Within revPBE, dhcp Al is found to have a V/N of 16.8 Å³ per atom. Experiment gives Al (Fm-3m) a volume of 16.60 Å³/atom (diffraction).

WHfTe4 in P3m1 (at 6 GPa) was studied in rev-vdW-DF2, where its V/N equals 24.6 Å³ per atom.

Ni2GaBi in Pmc21 (+1.2% uniaxial strain along [001]) was studied in DFT (PBEsol), where its V/N equals 15.9 Å³ per atom.

Cr₄Pd₂B in Fd-3m was studied in DFT (PBE), where its V/N equals 12.7 Å³ per atom.

LiCaAlF₆ (LiCAF) (biaxial ε_∥ = +1%, (0001) plane) was studied in DFT (PBE), where its V/N equals 12.2 Å³ per atom. Experimentally, unstrained LiCaAlF6 (P-31c) has a volume of 11.63 Å³/atom (diffraction).

Bi₄PO₄Br in C2/m was studied in PBE+D3, where its V/N equals 19.8 Å³ per atom.

Within PET-OMat-S (machine-learned potential), NaInO₂ in R-3m is found to have a V/N of 15.8 Å³ per atom.

Ti2V2Si3Pd in Pm (+1% uniaxial strain along [001]) was studied in DFT (PBE), where its V/N equals 14.8 Å³ per atom.

Within DFT (PBEsol), Ca₂NCl in P-3m1 is found to have a V/N of 18.7 Å³ per atom.

Within DFT (PBEsol), MoCSi in I4mm is found to have a V/N of 11.4 Å³ per atom.

Within PBE+D3(BJ), SbTaS₄ in Cm (at 3 GPa) is found to have a V/N of 19.9 Å³ per atom.

Within DFT (PBE), ZrWO5 in I4mm is found to have a V/N of 19.9 Å³ per atom.

Within SevenNet-0 (machine-learned potential), In5AlP6 in Pm (+0.5% biaxial strain in the (001) plane) is found to have a V/N of 25.6 Å³ per atom.

Pb2HfRuO6 in P4/mmm was studied in DFT (PBEsol), where its V/N equals 13.0 Å³ per atom.

VPtS₂Se₂ in P-3m1 was studied in PBE+D3(BJ), where its V/N equals 18.7 Å³ per atom.

Bh CoPt (at 4 GPa) was studied in DFT (PBEsol), where its V/N equals 12.9 Å³ per atom. Measurements on CoPt (P4/mmm) at ambient pressure find a volume of 13.34 Å³/atom (diffraction).

ordered GaAs₀.₅Sb₀.₅ in Pmc2₁ (uniaxial [100] strain of +2%) was studied in DFT (PBE), where its V/N equals 27.1 Å³ per atom.

Within DFT (PBE), delta′-NbN in P6₃/mmc is found to have a V/N of 10.8 Å³ per atom. As measured, it has a volume of 10.55 Å³/atom (diffraction).

Within DFT (PBEsol), ZrNb₃Si₄ in Pm is found to have a V/N of 15.6 Å³ per atom.

BiSbTe₃ in R3m was studied in DFT-LDA, where its V/N equals 31.4 Å³ per atom.

PtFe₅ in Cmmm was studied in EAM (force field), where its V/N equals 11.6 Å³ per atom.

SrMgS₂ in R-3m was studied in DFT (PBEsol), where its V/N equals 21.7 Å³ per atom.

CaIn in Pm-3m (uniaxial [111] strain of +1%) was studied in DFT (PBE), where its V/N equals 29.2 Å³ per atom.

Within PBE+U, Gd2Au2Cu4As5 in I4/mmm is found to have a V/N of 18.7 Å³ per atom.

BN in F-43m was studied in SCAN, where its V/N equals 5.9 Å³ per atom. When BN (F-43m) is measured, the volume is 5.91 Å³/atom (diffraction).

Within DFT (PBE), Lu₂Fe₁₇C₃ in R-3m is found to have a V/N of 12.0 Å³ per atom.

TaZn2 in Cmmm (+0.8% uniaxial strain along [001]) was studied in PET-OMat-S (machine-learned potential), where its V/N equals 15.7 Å³ per atom.

Within DFT (PBEsol), TiNbGe₂Si₂ in F222 is found to have a V/N of 14.9 Å³ per atom.

Within DFT (PBEsol), PdSe in F-43m is found to have a V/N of 22.0 Å³ per atom. Experiment gives PdSe (P42/mbc) a volume of 19.50 Å³/atom (153 K, diffraction).

ordered Hf₀.₇₅Zr₀.₂₅Se₂ in C2/m (biaxial ε_∥ = -2.4%, (100) plane) was studied in PBE+D3(BJ), where its V/N equals 23.3 Å³ per atom.

ordered HgTe₀.₇₅S₀.₂₅ in Cmmm was studied in DFT (PBE), where its V/N equals 29.0 Å³ per atom.

Within DFT (PBE), Si₂CO₆ in C2 is found to have a V/N of 10.7 Å³ per atom.